DFT results

Ta3VO10 (Pm) | PET-MAD-S 1.6 (machine-learned potential) | V/N: 13.3 Å³ per atom
Al3AsSb2 (Imm2) | PBE | incompressibility: 54 GPa
BrPV2 (Amm2), external pressure of 10 GPa | HSE06 | total magnetic moment per atom: 0.00 μB/atom
B2 cesium bromide | PBE | V/N: 42.4 Å³ per atom
H2MnO2 (C2/m) | LDA+U | largest local spin magnetic moment μ_spin: 4.627 μ_B; vs measured: H2MnO2 (trigonal, P-3m1): ordered moment 4.9 μB (for Mn, 4.2 K)
Ti2IrNiSi2 (P21/m), +1.5% uniaxial strain along [001], other dimensions held | r2SCAN (remark: doubtful: the average over energy may be far from the value at the Fermi level itself, and can even change the other way) | density of states N(E) averaged over approximately EF ± 0.4 eV: 0.618 states/eV per atom
TiNiGeSi (Pm), +0.8% biaxial strain in the (001) plane | PBEsol | density of states N(E) averaged over approximately EF ± 0.2 eV: 0.616 states/eV per atom | total energy per atom referenced to zero strain: 1.075 meV atom⁻¹ | mean in-plane stress (negative in compression): 1.551 GPa
Ca3Mn2O7 (Cmcm), (001) plane strained biaxially by -3.6% | PBEsol | lattice parameter along the a axis: 18.27 Å | b lattice parameter: 5.131 Å | c-axis lattice parameter: 5.360 Å | crystallographic density Dx: 4.523 g/cm3 | nearest-neighbor distance averaged over all atoms: 1.935 Å | distance from manganese to the closest atom in its first coordination shell: 1.827 Å; vs measured: Ca3Mn2O7 (Cmcm): a = 19.37, b = 5.27, c = 5.27 Å (diffraction, on the paper's own axes)